Within r2SCAN meta-GGA, AsBiTl2 (space group I-42d) is found to have a volume per atom of 36 Å3/atom.

Within rVV10, HfS3 (space group P2_1/m) (uniaxially strained by +3% along [100]) is found to have a volume per atom of 21 Å3/atom.

Ba3O9Sc4 (space group R-3) ((11-20) plane strained biaxially by +3%) was studied in r2SCAN meta-GGA, where its volume per atom equals 15 Å3/atom.

CdHg3Se6Zn2 (space group P3m1) was studied in r2SCAN meta-GGA, where its volume per atom equals 27 Å3/atom.

Within r2SCAN+rVV10, CrIn3Ni2O6 (space group C2/m) is found to have a volume per atom of 12 Å3/atom.

Within LC-ωPBE, Li2GeSSe2 (space group Imm2) is found to have a volume per atom of 22 Å3/atom.

TlPbGaBr6 (space group P3) was studied in GGA-PBEsol, where its volume per atom equals 32 Å3/atom.

Within r2SCAN+D3(BJ), AlGa2Te3 (space group C2/m) (uniaxially strained by +1.2% along [010]) is found to have a volume per atom of 31 Å3/atom.

Within HISS, HfNZr (space group Cmmm) is found to have a volume per atom of 16 Å3/atom.

Within GGA-PBEsol, NiPdSn4 (space group P4/mmm) (pressurized to 6 GPa) is found to have a volume per atom of 20 Å3/atom.

marcasite-type As2Os was studied in LAK, where its volume per atom equals 18 Å3/atom. In experiments on As2Os (Pnnm), the volume is 16.66 Å³/atom (298 K, diffraction).

Al3AsGaN3 (space group Cm) was studied in GGA-PBEsol, where its volume per atom equals 13 Å3/atom.